First-principles data

[rSCAN] Ga4P3As (P3m1) (remark: doubtful: it includes the strain energy of another functional's geometry): formation energy = -0.48 eV/atom
[SevenNet-0 (machine-learned potential)] SrPdCdCu (F-43m, no. 216): formation energy = -0.24 eV/atom
[r²SCAN] Y3CCl5 (P-62m, no. 189): formation energy = -1.43 eV/atom
[SevenNet-l3i5 (machine-learned potential)] HfTaNbC3 (I4mm, no. 107): formation energy = -0.74 eV/atom
[LDA] zinc-blende aluminium antimonide: formation energy = -0.15 eV/atom [expt.: formation enthalpy = -50.4 kJ/mol (298 K)]
[PET-OMat-S+D3(BJ) (machine-learned potential)] orthorhombic SiS2 (Ibam): formation energy = -0.75 eV/atom [expt.: formation enthalpy = -250 kJ/mol (298 K, thermochemical tables)]
[PBEsol] HfN (P63/mmc): formation energy = -1.52 eV/atom [expt.: HfN (B1, Fm-3m): formation enthalpy = -88.2 kcal/mol, or -1.91 eV/atom (298 K)]
[vdW-DF-C09] TaNb6P7 (R-3m, no. 166) (remark: doubtful: it includes the strain energy of another functional's geometry): formation energy = -0.66 eV/atom
[SevenNet-l3i5+D3(BJ) (machine-learned potential)] ordered Sn0.5Si0.5O2 (C222_1, no. 20): formation energy = -2.06 eV/atom
[PBE+U] SrLuFe2O5 (Pmma, no. 51): formation energy = -2.59 eV/atom
[PBE] Pb3BPO3 (P6_3/mmc, no. 194): formation energy = -1.10 eV/atom
[PBEsol] ordered Sc2S1.5Se1.5, two-dimensional structure (remark: doubtful: it includes the strain energy of another functional's geometry): formation energy = -1.86 eV/atom
[LDA] LiScS2 (P-6m2, no. 187): formation energy = -1.82 eV/atom
[r²SCAN] ScLiSTe (Pmm2, no. 25): formation energy = -1.53 eV/atom
[PBE+D3(BJ)] LiBH8O7 (P-1, no. 2): formation energy = -1.30 eV/atom
[PET-OMat-S (machine-learned potential)] CuGe2 (I4/mmm, no. 139): formation energy = 0.27 eV/atom